DFT results

MS-B86bl predicts that Ca2Pd3Bi [R-3m] has a DOS within ~0.4 eV of EF of 0.439 states/eV per atom. Experiment gives undoped CaF2 (Fm-3m) a band gap of 12.0 eV. DFT (r2SCAN) gives barium on the calcium site (Ba(Ca)) in fluorite CaF2 (25% Ba) a calculated maximum gap around the Fermi energy of 7.178 eV and a calculated energy separation between the highest filled and lowest empty states of 7.178 eV. AM05 predicts that bismuth on the selenium site (Bi(Se)) in CuGa2AsSe2 [I-4m2, tetragonal] (1 in 10) (remark: doubtful: the moment doesn't fit the electron count, so bands are partly filled on this k-mesh) has a total spin magnetic moment of the cell of 0.545 μ_B and a highest spin moment of any atom of 0.106 μ_B. r2SCAN+SOC predicts that the (11-20) facet of strontium rhodium arsenide SrRhAs [P63/mmc, hexagonal] (4.2 Å film) has a DOS within ~0.2 eV of EF of 0.634 states/eV per atom. DFT (PBEsol) gives vanadium on the tin site in chalcopyrite ZnSnP2 (1 in 8) an energy of substitution of 0.7 eV. HSE06+D3(BJ) predicts that a two-dimensional (2D) nanosheet of hafnium titanium vanadium selenide HfTiV2Se8 [C2/m, monoclinic] (2 layers) has a calculated energy band gap of 0.0 eV. HISS predicts that O substituting for N (site 2 of 4) in Zr2Ti4NbN7 [R-3m] (14.3% O) has a DOS within ~0.4 eV of EF of 0.312 states/eV per atom. DFT (r2SCAN) gives KLiCu2Br4 [I222] a cell volume per atom of 28 Å³ per atom. DFT (PBEsol) gives B8 AlP a DOS within ~0.4 eV of EF of 0.203 states/eV per atom. DFT (r2SCAN) predicts that a neutral O interstitial in Ru5CuAl6 [Immm] (24-atom cell, from the pure elements) has an energy of formation of -0.7 eV. hybrid DFT (HSE06) gives the Mo-W-Ir-Ni compound Mo3W3Ir4Ni2 [Imm2, orthorhombic] (remark: doubtful: it includes the strain energy of another functional's geometry) a ΔE_mix vs. P-6m2 Mo3Ir2Ni and P-6m2 W3Ir2Ni of 0.032 meV per atom. hybrid DFT (HSE06) predicts that PbSnSSe [R-3m, rhombohedral] (remark: doubtful: the gap is so narrow that the bands may be inverted) has a harmonic average of the effective mass of holes over crystal directions of 0.077 mₑ. DFT (r2SCAN) predicts that a neutral Na vacancy (4-fold site) in Na4AuCoO5 [Cmcm] (44-atom cell) has an average outward movement of the atoms coordinating the defect site of 0.119 Å and a maximum host-atom displacement of 0.401 Å. r2SCAN+rVV10 predicts that Zr8GaCo3 [P422] has a DOS within ~0.4 eV of EF of 1.186 states/eV per atom and a ΔE_mix vs. I4/mcm Zr2Co and I4/mcm Zr2Ga of 41.56 meV per atom. hybrid DFT (HSE06) gives the (010) surface of In2Ga3P2Sb3 [Cm] (8.5 Å film) a calculated energy band gap of 1.5 eV. DFT (r2SCAN) gives a neutral ruthenium antisite on the lanthanum site (Ru(La)) in La-Ru-Ni compound La2Ru3Ni [R-3m, rhombohedral] (24-atom cell) an average outward movement of the atoms coordinating the defect site of -0.070 Å and a maximum host-atom displacement of 0.344 Å.